crystal  space group  case  theory  remark  result  expt.
K$_2$MgCl$_2$I$_2$  I4/mmm  at 2 GPa  HSE06  -  (V − V$_0$)/V$_0$ -8.544 %  -
Pu2Co  P-62m  +3.6% biaxial strain in the (0001) plane  PBEsol  -  lattice strain Δd/d$_0$ of the (0001) planes -6.576 %  -
Pd$_4$NiCuSn$_2$  Pmmm  +3% shear strain between [010] and [001]  MS-PBEl  -  electronic DOS in a window of about ±0.2 eV centered on the Fermi energy 0.386 states/eV per atom  -
Pb$_4$Fe$_3$O$_8$I  P4/mmm  at 3 GPa  BEEF-vdW  -  magnetic moment per atom 0.73 μ_B/atom  -
SrP  C2/m  -  optPBE-vdW  doubtful: it includes the strain energy of another functional's geometry  E$_{form}$ -0.97 eV/atom  -
beta-indium monoselenide  -  -  HSE06+D3  -  calculated band gap 1.28 eV  band gap = 1.27 eV (300 K, optical absorption)
FeRhNi4  Amm2  -1% biaxial strain in the (001) plane  PBEsol  -  magnetic moment per atom 1.03 μ_B/atom  -
WAlO4  C2/m  +1% biaxial strain in the (100) plane  HSE06  -  cell volume per atom 10.0 Å³ per atom  unstrained WAlO4 (C2/m): volume = 9.78 Å³/atom (diffraction)
Co$_2$Ni$_9$As  P4/mmm  -0.8% biaxial strain in the (001) plane  CHGNet 0.3.0 (machine-learned potential)  -  cell volume per atom 11.0 Å³ per atom  -
Hf$_4$SiC$_3$  P6$_3$/mmc  -  PBEsol  -  589 nm reflectivity 49.41 %; refractive index at 589 nm 3.158; extinction coefficient κ (λ = 589 nm) 2.772; refractive index at 193 nm 1.972; extinction coefficient κ (λ = 193 nm) 1.696  -
FeRh$_7$  I4/mmm  -  LDA  doubtful: it includes the strain energy of another functional's geometry  E$_{form}$ 0.00 eV/atom  -
IrPtGe2Si2  R-3m  +2.4% biaxial strain in the (0001) plane  r2SCAN  -  lattice strain Δd/d$_0$ of the (0001) planes -2.780 %  -
Co$_5$Al$_4$  I4/mmm  -  WC  -  magnetic moment per atom 0.42 μ_B/atom  -
Se$_2$S  P1  -  r2SCAN+D3(BJ)  -  cell volume per atom 29.5 Å³ per atom  -
ScInS$_2$  R3m  -  vdW-DF2  -  cell volume per atom 25.0 Å³ per atom  -
MgZnMo$_2$P$_4$  P-3m1  -  MACE-MPA-0 (machine-learned potential)  -  E$_{form}$ -0.39 eV/atom  -
GeSi11  P31m  -  LDA  doubtful: it includes the strain energy of another functional's geometry  E$_{form}$ 0.02 eV/atom  -
CsTcBr6  R-3m  -  r2SCAN  -  cell volume per atom 35.3 Å³ per atom  -
C2H6Zn  P21/c  at 1 GPa  HSE06+D3  -  calculated band gap 5.48 eV  -
Sn3Hf3C4Ge2  Pmm2  -  r2SCAN  -  cell volume per atom 19.4 Å³ per atom  -
Bi$_2$InSe$_4$Cl  C2/m  -  PBEsol  -  bulk modulus B 42 GPa  -
MnP-type molybdenum monoarsenide  -  -2% biaxial strain in the (001) plane  r2SCAN  -  lattice parameter along the a axis 5.918 Å; unit-cell parameter b 3.313 Å; unit cell dimension c 6.484 Å; crystallographic density D$_x$ 8.930 g/cm^3; mean nearest-neighbour distance 2.524 Å; smallest first-neighbour distance of molybdenum 2.524 Å  -
C10H6As4Se4  Fmmm  -  HSE06+D3(BJ)  -  electron effective mass m* 0.39 m0  -
Cs2PdHgBr6  I4/mmm  -3% uniaxial strain along [100], other dimensions held  PBEsol  -  ΔE vs. the undeformed cell 2.743 meV atom⁻¹; uniaxial stress σ (positive in tension) -0.936 GPa  -